Cs2Pd3S4 (space group Fmmm); HSE06; calculated direct band gap: 2.49 eV
CaB4O7 (space group Pmn21); HSE06; calculated Eg: 8.54 eV
V3OF5 (space group Pmn21); r2SCAN (remark: the magnetic order is undecided); largest atomic magnetic moment: 1.97 μ_B; spontaneous magnetization: 0.88 T; min(E_non-FM) − EFM: 0.0 meV per magnetic atom
PdSnF8 (space group I4/mmm, tetragonal); r2SCAN+rVV10; net magnetic moment μ: 0.00 μ_B/atom
Sc3RuC4 (space group Immm, orthorhombic); PBE; density: 5.09 g/cm³; energy above the convex hull of competing phases: -96 meV/atom; cohesive energy per atom: 6.80 eV atom⁻¹; density of states at the Fermi energy: 0.37 per eV per atom
VOF (space group P41212); r2SCAN+U fit to orders, Monte Carlo; TC (energy-mapping method): 162 K
TaIr5P (space group P4/mmm); r2SCAN; calculated Eg: 0.00 eV
KLaTe4 (space group P4/nbm, tetragonal); r2SCAN+rVV10; density: 5.35 g/cm³; cohesive energy per atom: 3.70 eV atom⁻¹
Rb2MgCrF6 (space group I4/mmm, tetragonal); r2SCAN+U; formation energy: -3.21 eV atom⁻¹
BaPbMn2O6 (space group P6_3/mmc, hexagonal); PBE; incompressibility: 122 GPa
SrScF5 (space group P4/nmm, tetragonal); r2SCAN+rVV10; net magnetic moment μ: 0.00 μ_B/atom
Na2Cu(OH)4 (sodium tetrahydroxocuprate) (space group P2_1/c, monoclinic); HSE06; calculated direct band gap: 4.17 eV
CsMg4P3 (space group P4/mmm, tetragonal); an optimally tuned hybrid (PBE-based); optimally tuned short-range exact-exchange fraction: 27.2 %; WF spread Ω for the orbital used to tune the hybrid: 3.18 Å²
Sr2CuO2Br (space group R-3m, rhombohedral); PBE; calculated Eg: 2.34 eV
Pd4Au3Zn3Sn2 (space group P-3m1), no spin; r2SCAN; shear modulus G: 14 GPa; Young's modulus: 41 GPa
KMgSb (space group P4/nmm, tetragonal); PBE; V/N: 32.5 Å3/atom; vs observed: volume = 31.65 Å³/atom (diffraction)
K3NiOTe (space group P2_1/m, monoclinic); r2SCAN; density: 2.94 g/cm³; energy above the convex hull of competing phases: 45 meV/atom; cohesive energy per atom: 3.18 eV atom⁻¹
FeCrO2(OH)2 (space group Pm); r2SCAN+rVV10; calculated direct band gap: 0.94 eV
RbPdCrF6 (space group P4_2/mmc, tetragonal); r2SCAN+U; V/N: 15.3 Å3/atom
LiCa2Tl (space group Fm-3m); r2SCAN; calculated Eg: 0.00 eV
SnO2 (tin(IV) oxide) (space group Cmmm, orthorhombic); HSE06; calculated Eg: 0.75 eV; vs observed: SnO2 (rutile, P42/mnm): band gap = 3.8 eV (powder, UV-vis-NIR diffuse reflectance)
Ir2Se2BrCl (space group Pmc2_1, orthorhombic); r2SCAN+rVV10; density: 8.23 g/cm³; cohesive energy per atom: 4.33 eV atom⁻¹
TiFe (space group P4mm, tetragonal); r2SCAN; density: 6.51 g/cm³; energy above the convex hull of competing phases: 76 meV/atom; cohesive energy per atom: 4.83 eV atom⁻¹; density of states at the Fermi energy: 0.60 per eV per atom; vs observed: TiFe (Pm-3m): density = 6.5 g/cm³ (298 K, as-cast)
MgB2O4 (space group I-4); r2SCAN; formation energy: -2.70 eV atom⁻¹